Calculated properties

When BaHfGe2Cl in Cc is calculated with DFT (r2SCAN), the lattice constant a is 16.41 Å, the lattice constant b is 5.391 Å, the lattice constant c is 6.144 Å, the density is 6.215 g/cm³, the mean distance to the nearest neighbour is 2.707 Å and the β of the conventional cell is 102.6 °.
When InCu7O4 in P2/m is calculated with DFT (PBEsol), the lattice constant a is 4.291 Å, the lattice constant b is 5.761 Å, the density is 6.241 g/cm³, the mean distance to the nearest neighbour is 1.889 Å, the β of the conventional cell is 100.7 ° and the shortest distance from Cu to its first shell of neighbours is 1.829 Å.
We ran DFT (PBEsol) on Sr2ZrSnO6 in P4/m (+0.5% biaxial strain in the (110) plane) and found that its lattice constant a is 5.716 Å, its lattice constant c is 4.178 Å, its density is 5.854 g/cm³, its mean distance to the nearest neighbour is 2.177 Å, its shortest distance from Sn to its first shell of neighbours is 2.047 Å and its longest distance from Sn to its first shell of neighbours is 2.089 Å.
We ran PBE+D3(BJ) on InGa3Se4 in P3m1 (-2.4% uniaxial strain along [11-20]) and found that its lattice constant a is 3.827 Å, its lattice constant c is 16.16 Å, its density is 5.265 g/cm³, its mean distance to the nearest neighbour is 2.503 Å, its shortest distance from Ga to its first shell of neighbours is 2.445 Å and its longest distance from Ga to its first shell of neighbours is 2.617 Å.
We ran DFT (PBEsol) on MgMn4S6 in R-3 (-3.6% biaxial strain in the (0001) plane) and found that its lattice constant a is 5.671 Å, its lattice constant c is 17.04 Å, its density is 4.582 g/cm³, its mean distance to the nearest neighbour is 2.329 Å, its shortest distance from S to its first shell of neighbours is 2.313 Å and its longest distance from S to its first shell of neighbours is 2.453 Å.
We ran DFT (PBEsol) on Ba2TiSnO6 in P4/mmm (-1.5% biaxial strain in the (110) plane) and found that its lattice constant a is 5.720 Å, its lattice constant c is 4.012 Å, its density is 6.800 g/cm³, its mean distance to the nearest neighbour is 2.149 Å, its shortest distance from Sn to its first shell of neighbours is 2.006 Å and its longest distance from Sn to its first shell of neighbours is 2.103 Å.
When RuGe2 in Cmce (+1% biaxial strain in the (001) plane) is calculated with DFT (r2SCAN), the lattice constant a is 11.94 Å, the lattice constant b is 5.782 Å, the lattice constant c is 5.653 Å, the density is 8.385 g/cm³, the mean distance to the nearest neighbour is 2.534 Å and the shortest distance from Ge to its first shell of neighbours is 2.471 Å.
When Hf3SiO8 in Immm (under uniaxial strain of -0.8% in the [010] direction) is calculated with DFT (PBEsol), the lattice constant a is 6.180 Å, the lattice constant b is 6.499 Å, the lattice constant c is 6.617 Å, the density is 8.642 g/cm³, the mean distance to the nearest neighbour is 1.903 Å and the shortest distance from Si to its first shell of neighbours is 1.795 Å.
We ran DFT (r2SCAN) on Ti6GaSb in P-6m2 and found that its lattice constant a is 5.782 Å, its lattice constant c is 4.689 Å, its density is 5.856 g/cm³, its mean distance to the nearest neighbour is 2.871 Å, its shortest distance from Sb to its first shell of neighbours is 2.883 Å and its longest distance from Sb to its first shell of neighbours is 2.891 Å.
When SnGeSi2O8 in P2/m is calculated with DFT (PBE), the lattice constant a is 4.435 Å, the lattice constant b is 2.889 Å, the lattice constant c is 8.924 Å, the density is 5.454 g/cm³, the mean distance to the nearest neighbour is 1.839 Å and the β of the conventional cell is 90.96 °.
When ScInGaN3 in Cm (+0.8% isotropic strain within the (100) plane) is calculated with DFT (PBEsol), the lattice constant a is 12.16 Å, the lattice constant b is 3.420 Å, the lattice constant c is 8.137 Å, the density is 5.490 g/cm³, the mean distance to the nearest neighbour is 2.030 Å and the shortest distance from Ga to its first shell of neighbours is 1.942 Å.
When zinc-blende Si0.5Ge0.5 is calculated with DFT (PBE), the lattice constant a is 5.612 Å, the density is 3.785 g/cm³ and the mean distance to the nearest neighbour is 2.430 Å.
As measured, LaCuSTe (P21/c) has a = 6.495, b = 7.769, c = 7.466 Å (153 K, X-ray diffraction, on the paper's own axes). When LaCuSTe in P21/c (+0.75% isotropic strain within the (010) plane) is calculated with DFT (r2SCAN), the lattice constant a is 6.559 Å, the lattice constant b is 7.747 Å, the lattice constant c is 7.567 Å, the density is 6.276 g/cm³, the mean distance to the nearest neighbour is 2.537 Å and the shortest distance from La to its first shell of neighbours is 2.886 Å.
When TiNiSi2 in Pmn21 (+0.8% isotropic strain within the (001) plane) is calculated with DFT (PBEsol), the lattice constant a is 3.814 Å, the lattice constant b is 5.477 Å, the lattice constant c is 4.915 Å, the density is 5.264 g/cm³, the mean distance to the nearest neighbour is 2.409 Å and the shortest distance from Ni to its first shell of neighbours is 2.361 Å.
Measurements on unstrained Zn3P2O8 (monoclinic) find a density of 4 g/cm³ (288 K). When gamma-Zn3P2O8 in P21/c (+2% uniaxial strain along [010]) is calculated with DFT (PBEsol), the lattice constant a is 5.008 Å, the lattice constant b is 8.615 Å, the lattice constant c is 8.605 Å, the density is 3.974 g/cm³, the mean distance to the nearest neighbour is 1.637 Å and the shortest distance from Zn to its first shell of neighbours is 1.928 Å.
We ran DFT (PBE) on ordered Ga0.5Al0.5Bi in P-4m2 (under uniaxial strain of +1% in the [001] direction) and found that its lattice constant a is 4.551 Å, its lattice constant c is 6.485 Å, its density is 6.362 g/cm³, its mean distance to the nearest neighbour is 2.793 Å, its shortest distance from Bi to its first shell of neighbours is 2.792 Å and its longest distance from Bi to its first shell of neighbours is 2.796 Å.